First-principles data

| Formula | Symmetry | System | experiment | Functional | Remark | Result |
|---|---|---|---|---|---|---|
| PbCdSSe | R3m | - | - | rVV10 | - | unit cell dimension a 4.172 Å; cell parameter along the c axis 23.46 Å |
| BaWO₄ | C2/c | nitrogen substitutional on oxygen, 1 in 16 | - | DFT (r2SCAN) | - | unit cell dimension a 8.009 Å; b lattice parameter 12.69 Å; cell parameter along the c axis 5.668 Å; average distance from the impurity site to its closest neighbour 1.861 Å; change in average atomic volume 0.717 % |
| Ge₅Si₇ | Cm | - | - | DFT-PBEsol | - | unit cell dimension a 12.98 Å; b lattice parameter 3.923 Å; cell parameter along the c axis 11.06 Å |
| Ga₃AsSb₂ | P3m1 | zinc substitutional on gallium (next to 3 As and 1 Sb), 1 in 12 | - | DFT-PBEsol | - | unit cell dimension a 4.208 Å; cell parameter along the c axis 10.36 Å; average distance from the dopant site to its 4 nearest neighbors 2.525 Å; change in average atomic volume -0.819 % |
| Mg7ZnO8 | C2/m | - | - | DFT-PBE | - | unit cell dimension a 19.74 Å; b lattice parameter 3.013 Å; cell parameter along the c axis 5.215 Å |
| rock-salt NbC | - | - | a = 4.458 Å (fcc), density = 7.8 g/cm³ (298 K) | DFT-PBEsol | - | unit cell dimension a 4.447 Å; density 7.923 g/cc; average nearest-neighbour interatomic distance 2.224 Å; shortest nearest-neighbor distance 2.224 Å |
| InGaAl₂N₄ | Cm | - | - | DFT-PBEsol | - | unit cell dimension a 11.90 Å; b lattice parameter 3.222 Å; cell parameter along the c axis 5.601 Å; density 5.149 g/cc; average nearest-neighbour interatomic distance 1.929 Å; lattice angle β of the conventional cell 117.8 degrees |
| Ti₂CSn MAX phase | P6₃/mmc | antimony substitutional on tin, under +1.6% of biaxial strain in the (0001) plane (on the ordered crystal's own axes), 1 in 8 | - | DFT-PBEsol | - | unit cell dimension a 3.190 Å; cell parameter along the c axis 13.48 Å; average distance from the dopant site to its 12 nearest neighbors 3.055 Å; change in average atomic volume -0.254 % |
| hexagonal WO₃ | P6/mmm | - | a = 7.298, c = 3.899 Å (powder, diffraction); WO3 (monoclinic, P21/c): density = 7.2 g/cm³ | DFT (r2SCAN) | - | unit cell dimension a 7.381 Å; cell parameter along the c axis 3.797 Å; density 6.446 g/cc; average nearest-neighbour interatomic distance 1.900 Å; average bond length from W to its 6 closest atoms 1.900 Å |
| CdInAlO4 | R3m | under +1.5% of biaxial strain in the (0001) plane (on the ordered crystal's own axes) | - | DFT-PBEsol | - | unit cell dimension a 3.370 Å; cell parameter along the c axis 26.64 Å |
| Mo₂SSe₂Te | P3m1 | - | - | PBE+D3(BJ) | - | unit cell dimension a 3.295 Å; cell parameter along the c axis 12.77 Å |
| VGeH | P6̄m2 | - | - | DFT-PBEsol | - | unit cell dimension a 3.194 Å; cell parameter along the c axis 3.482 Å; density 6.727 g/cc; average nearest-neighbour interatomic distance 2.075 Å; average bond length from Ge to its 12 closest atoms 2.536 Å |
| Ga₆PAs₃Sb₂ | Pmm2 | - | - | DFT-PBE | - | unit cell dimension a 4.151 Å; b lattice parameter 4.153 Å; cell parameter along the c axis 17.56 Å |
| WMo3Se6Te2 | P3m1 | Bi substituting for Te (site 1 of 2), 1 in 6 | - | PBE+D3(BJ) | - | unit cell dimension a 3.324 Å; cell parameter along the c axis 26.09 Å; average distance from the dopant site to its 3 nearest neighbors 2.894 Å; change in average atomic volume -0.093 % |
| VNbO4 | Imm2 | F substituting for O (next to 1 Nb and 2 V), 12.5% F | - | DFT-PBEsol | - | unit cell dimension a 3.924 Å; b lattice parameter 5.954 Å; cell parameter along the c axis 9.288 Å; average distance from the dopant site to its 3 nearest neighbors 2.128 Å; change in average atomic volume 3.054 % |
| BN | I4̄m2 | carbon substitutional on nitrogen, under -2% of biaxial strain in the (001) plane, 1 in 16 | - | DFT-PBE | - | unit cell dimension a 2.511 Å; cell parameter along the c axis 3.678 Å; average distance from the dopant site to its 4 nearest neighbors 1.568 Å; change in average atomic volume 0.612 % |
| ordered Bi₂S₁.₅Te₁.₅ | Cm | selenium substitutional on sulfur (site 1 of 3), 1 in 9 | - | PBE+D3(BJ) | - | unit cell dimension a 7.264 Å; b lattice parameter 4.196 Å; cell parameter along the c axis 19.47 Å; average distance from the dopant site to its 6 nearest neighbors 3.046 Å; change in average atomic volume 0.620 % |
| InGaAlN₃ | Imm2 | cadmium substitutional on indium, 1 in 5 | - | DFT-PBEsol | - | unit cell dimension a 3.248 Å; b lattice parameter 3.236 Å; cell parameter along the c axis 14.07 Å; average distance from the dopant site to its 4 nearest neighbors 2.197 Å; change in average atomic volume 0.176 % |
| Ga | Cmce | Si substituting for Ga, 1 in 32 | - | DFT-PBEsol | doubtful: the k-mesh, or the interpolation on it, may be too coarse | unit cell dimension a 4.595 Å; b lattice parameter 7.577 Å; cell parameter along the c axis 4.448 Å |
| PdCoOS | R3m | - | - | DFT-PBEsol | - | unit cell dimension a 3.018 Å; cell parameter along the c axis 19.06 Å |
| ordered PtSe₁.₅Te₀.₅ | P3m1 | iron substitutional on platinum (next to 3 Se and 3 Te), 25% Fe | - | rev-vdW-DF2 | - | unit cell dimension a 3.600 Å; cell parameter along the c axis 11.59 Å; average distance from the dopant site to its 6 nearest neighbors 2.549 Å; change in average atomic volume -1.702 % |
| SiGe₂N₄ | P2₁/m | - | - | DFT-PBEsol | - | unit cell dimension a 7.913 Å; b lattice parameter 3.035 Å; cell parameter along the c axis 7.944 Å; density 4.588 g/cc; average nearest-neighbour interatomic distance 1.784 Å; lattice angle β of the conventional cell 119.5 degrees |
| MgZnO2 | P3m1 | - | - | DFT-PBEsol | - | unit cell dimension a 3.228 Å; cell parameter along the c axis 15.77 Å |
| GeAs | - | aluminum substitutional on germanium (site 3 of 3) in a sheet, 16.7% Al | - | DFT (r2SCAN) | - | unit cell dimension a 3.738 Å; thickness d from the bottommost to the topmost atom 5.005 Å; average distance from the dopant site to its 4 nearest neighbors 2.514 Å; areal strain based on area per atom -0.671 % |
| Janus PtSSe | P3m1 | Cl substituting for S, 25% Cl | - | PBE+D3(BJ) | - | unit cell dimension a 3.684 Å; cell parameter along the c axis 4.868 Å; average distance from the dopant site to its 3 nearest neighbors 2.585 Å; change in average atomic volume 3.706 % |
| In₃Ga₂AlSb₆ | P1 | - | - | DFT-PBEsol | - | unit cell dimension a 4.467 Å; b lattice parameter 7.772 Å; cell parameter along the c axis 11.84 Å |
| Ge | Ia-3 | Ga substituting for Ge, 1 in 32 | - | DFT (LDA) | - | unit cell dimension a 6.878 Å; average distance from the dopant site to its 4 nearest neighbors 2.456 Å; change in average atomic volume -0.316 % |
| CsKSe | F-43m | - | - | DFT-PBEsol | - | unit cell dimension a 8.005 Å; density 3.249 g/cc; average nearest-neighbour interatomic distance 3.466 Å; shortest nearest-neighbor distance 3.466 Å |
| Sn₂SSeTe₂ | P3m1 | - | - | PBE+D3(BJ) | - | unit cell dimension a 3.911 Å; cell parameter along the c axis 12.37 Å |
| InTe | I4/mcm | - | a = 8.437, c = 7.139 Å (TlSe type, tetragonal) | DFT-PBEsol | - | unit cell dimension a 8.275 Å; cell parameter along the c axis 7.029 Å |
| ordered Mg₀.₂Hg₀.₈Te | F222 | indium substitutional on mercury (site 1 of 2), 1 in 12 | - | DFT-PBEsol | - | unit cell dimension a 6.538 Å; b lattice parameter 6.533 Å; cell parameter along the c axis 32.43 Å; average distance from the dopant site to its 4 nearest neighbors 2.840 Å; change in average atomic volume 1.081 % |
| ordered MgI₀.₇₅Br₁.₂₅ | - | nanosheet | - | DFT (LDA) | - | unit cell dimension a 7.772 Å; b lattice parameter 13.39 Å; thickness d from the bottommost to the topmost atom 3.532 Å |